At the HSE06 hybrid DFT level, K2 S2 Zn1 (space group Ibam) shows a calculated VBM–CBM gap of 3.82 eV. Measurements on it find an optical gap of 3.9 eV (powder, diffuse reflectance).

According to HSE06 hybrid DFT, Cl2 Cu1 (space group Pnnm) has a calculated VBM–CBM gap of 2.88 eV.

At the HSE06 hybrid DFT level, Li2 O6 Te1 Zr1 (space group R3) shows a calculated VBM–CBM gap of 4.86 eV. As measured, it has a band gap of 4.06 eV.

According to r2SCAN+rVV10, Ba1 Pt1 (space group P63/mmc) has a calculated VBM–CBM gap of 0.00 eV.

At the HSE06 hybrid DFT level, Ga1 In1 Te3 (space group Cc) shows a calculated VBM–CBM gap of 1.50 eV.

According to HSE06 hybrid DFT, Br5 S3 Sb3 Sr1 (space group P1) has a calculated VBM–CBM gap of 2.51 eV.

According to HSE06 hybrid DFT, Cl4 Hg1 Mg3 S2 (space group C2/m) has a calculated VBM–CBM gap of 4.36 eV.

At the DD-r2SCANH with spin-orbit coupling level, Ca3Ta4O12F2 (space group R-3m) shows a calculated VBM–CBM gap of 6.02 eV.